{"compound": "FPrSe", "space_group": "P4/nmm, #129", "method": "PBEsol", "lowest optical phonon at the zone centre (negative if imaginary) [cm⁻¹]": 79.13}
{"compound": "AlAsGaIn₂N₃", "space_group": "Pm, #6", "method": "LDA", "remark": "doubtful: it includes the strain energy of another functional's geometry", "energy of formation [eV/atom]": -0.37}
{"compound": "Al₃Co₂Pd", "space_group": "P4/mmm, #123", "method": "r²SCAN", "volume [Å³/atom]": 12.3}
{"compound": "H₄KMgRb", "space_group": "I4mm, #107", "system": "at 20 GPa", "method": "PBEsol+D4", "volume [Å³/atom]": 10.7}
{"compound": "MgO₂Zn", "space_group": "R3m, #160", "system": "at 4 GPa", "method": "HSE06", "calculated smallest direct gap [eV]": 3.480, "experimental value": "MgO2Zn (alloy, P63mc): band gap 4.5 eV (film)"}
{"compound": "SnSi7", "space_group": "I-42m", "system": "at 1 GPa", "method": "GFN1-xTB (tight binding)", "calculated band gap [eV]": 0.00}
{"compound": "Co₂Ga₅La", "space_group": "Immm, #71", "method": "PBEsol", "volume [Å³/atom]": 16.4}
{"compound": "Al₂PSb", "space_group": "R3̄m, #166", "method": "PBEsol", "elastic Debye temperature [K]": 313.4}